* KPCO in R3m: PBEsol hole effective mass mh* harmonically averaged over directions 1.522 m₀
* MgCu3S2Se2 in P3m1: PET-MAD-S 1.6 (machine-learned potential) (remark: without LO-TO splitting) ω_max(Γ) 366 cm-1
* In2STe in Ima2: r2SCAN calculated minimum direct energy gap 0.179 eV
* Mo5W3 in Cmm2: WC calculated VBM–CBM gap 0.00 eV
* Mo2Se5Te3W2 in P3m1, +2.4% [11-20]/[1-100] shear strain: PBE+D3(BJ) average nearest-neighbor distance ⟨dNN⟩ 2.575 angstrom, distance from selenium to the closest atom in its first coordination shell 2.526 angstrom, distance from Se to its farthest first-shell neighbor 2.561 angstrom
* Ti3Mo3C4Si2 in P3m1, -0.8% biaxial strain in the (0001) plane: PBEsol D(E) averaged from about 0.4 eV below to about 0.4 eV above EF 0.495 states/eV per atom, E(ε) − E(0) 2.010 meV/atom, mean biaxial stress (tension positive) -2.942 GPa
* NW in P63/mmc: PBE D(E) averaged from about 0.2 eV below to about 0.2 eV above EF 0.404 states/eV per atom, average band velocity magnitude at EF 7.988 10⁵ m/s
* AlCu in P-6m2, +2% uniaxial strain parallel to [1-100]: AM05 average volume per atom 13.3 Å³ per atom; vs experiment: unstrained AlCu (C2/m): volume 14.03 Å³/atom (diffraction)
* CdO4Zn3 in Cm: SevenNet-0 (machine-learned potential) bulk modulus B 122 GPa
* Ge3Si3N8 in R-3m: PBEsol lowest ω_opt(Γ) (< 0 if imaginary) 218.9 cm-1, mean electronic dielectric constant ε∞ 5.989, long-wavelength refractive index n∞ averaged over polarisation directions 2.447, refractive index difference ne − no 0.047
* Ge2BiSb3Te8 in Pm: PBEsol formation energy -0.01 eV per atom
* Zr4NbN5 in R-3m: PET-OMAD-S (machine-learned potential) VRH shear modulus G 133.4 GPa, VRH-averaged elastic modulus E 340.4 GPa, elastic stiffness c11 415.8 GPa, elastic stiffness c12 142.7 GPa, elastic stiffness c13 196.0 GPa, elastic stiffness c33 372.3 GPa
* SnTe4Zn3 in P4/mmm: rev-vdW-DF2 average volume per atom 26.7 Å³ per atom
* diamond (C), (001) in-plane biaxial strain of -1%: LCBOP (force field) E(ε) − E(0) 4.166 meV/atom, mean biaxial stress (tension positive) -11.90 GPa
* Ge2Pd3PtSn2 in Pm: r2SCAN (remark: doubtful: it includes the strain energy of another functional's geometry) formation energy -0.48 eV per atom
* MoReS4 in P-6m2, with the lattice vectors of MoReSe4: r2SCAN D(E) averaged from about 0.2 eV below to about 0.2 eV above EF 0.421 states/eV per atom
* CN3Ti4 in C2/m: PET-MAD-S 1.6 (machine-learned potential) average volume per atom 9.7 Å³ per atom
* CdS6Sb2Ti in R3: SevenNet-l3i5 (machine-learned potential) average volume per atom 24.0 Å³ per atom
* GaSb: AM05 Vickers hardness (empirical model) 4.651 GPa, longitudinal sound velocity vl (polycrystalline) 4.029 km s⁻¹, polycrystalline shear wave velocity 2.360 km s⁻¹, θD from the mean sound velocity 254.3 K; vs experiment: microindentation hardness 469 kgf/mm² (zinc blende, 20 g load, PMT-3 microhardness tester), longitudinal speed of sound 4.26 km/s (298 K), transverse speed of sound 2.52 km/s, Debye temperature 266 K (referred to 0 K)
* hexagonal close-packed Ti: PET-OMat-S (machine-learned potential) lowest ω_opt(Γ) (< 0 if imaginary) 154.3 cm-1
* C3Ge3Si5Sn in P3m1, +0.5% uniaxial strain parallel to [0001]: WC calculated VBM–CBM gap 0.00 eV
* CdCoF4 in Cmmm, AFM, alternating (001) planes: PBEsol+U (remark: doubtful: it includes the strain energy of another functional's geometry) energy relative to the ferromagnetically initialized state -4.48 meV per Co atom
* Pb3SnHf2O9 in P4/mmm: r2SCAN (remark: doubtful) effective mass of electrons 0.30 m₀
* LiNbOS in Imm2: r²SCAN+rVV10 (remark: doubtful: it includes the strain energy of another functional's geometry) ΔE vs. Pmm2 order -97.84 meV/atom
* CdK4P2 in R-3m, +0.8% uniaxial strain parallel to [11-20]: r2SCAN calculated VBM–CBM gap 1.16 eV
* HfO6Pb2Zr in P4mm: HSE06@PBE calculated VBM–CBM gap 3.28 eV
* CoIrNiSi6 in Imm2: SevenNet-l3i5 (machine-learned potential) VRH shear modulus G 23.14 GPa, VRH-averaged elastic modulus E 66.11 GPa, νH 0.428, longitudinal sound velocity vl (polycrystalline) 5.385 km s⁻¹, polycrystalline shear wave velocity 1.906 km s⁻¹, θD from the mean sound velocity 268.5 K
* As3Ga8P5 in Pm: revPBE hole effective mass mh* harmonically averaged over directions 0.152 m₀
* Nb2SiC in P4/mmm, +2% biaxial strain in the (001) plane: PBE calculated VBM–CBM gap 0.00 eV
* NbReS4, sheet, +1.6% in-plane biaxial strain: PBEsol hole effective mass mh* harmonically averaged over directions 1.461 m₀
* AuCu9Ga2 in P3m1, (0001) in-plane biaxial strain of +1.6%: PET-OMAD-S (machine-learned potential) E(ε) − E(0) 4.635 meV/atom, mean biaxial stress (tension positive) 3.498 GPa
* Nb5O12 in C2: r2SCAN calculated VBM–CBM gap 0.00 eV